compound; space group; case; theory; remark; result; expt.
rhombohedral WMo6; R-3, no. 148; (11-20)-oriented surface, d_slab = 5.9 Å; SevenNet-0 (machine-learned potential); -; surface energy 2.8 J/m²; -
MgNi4O5; R-3m; neutral O vacancy (site 2 of 3), 40-atom cell, from the pure elements; PBEsol; -; formation energy 1.9 eV; -
CdI2-type hafnium disulfide; -; 2D slab, 1 monolayer; LDA; -; theoretical band gap 1.0 eV; bulk HfS2 (CdI2-type layered hexagonal, P-3m1): band gap = 2.01 eV (single crystal, 300 K, optical absorption)
HfSi2; Fddd; Ta substituting for Hf, 1 in 12; PBE; -; density of states within about 0.4 eV of the Fermi level 0.302 states/eV per atom; -
monoclinic TeSe; P2, no. 3; -; LDA; doubtful: it includes the strain energy of another functional's geometry; energy of mixing from Te and Se in the P3121 structure 9.252 meV/atom; -
monoclinic CsTl3Pb4Br12; Pm, no. 6; -; PBE; -; formation energy -1.1 eV per atom; -
monoclinic WTiNbVO8; Pm, no. 6; -; PBEsol; -; "density of states within about 0.4 eV of the Fermi level 0.477 states/eV per atom; spin polarisation near the Fermi level 34.63 %; largest spin moment on one atom 1.490 μB"; -
antifluorite potassium sulfide; -; -; r2SCAN; -; volume 34 Å³ per atom; volume = 33.65 Å³/atom (diffraction)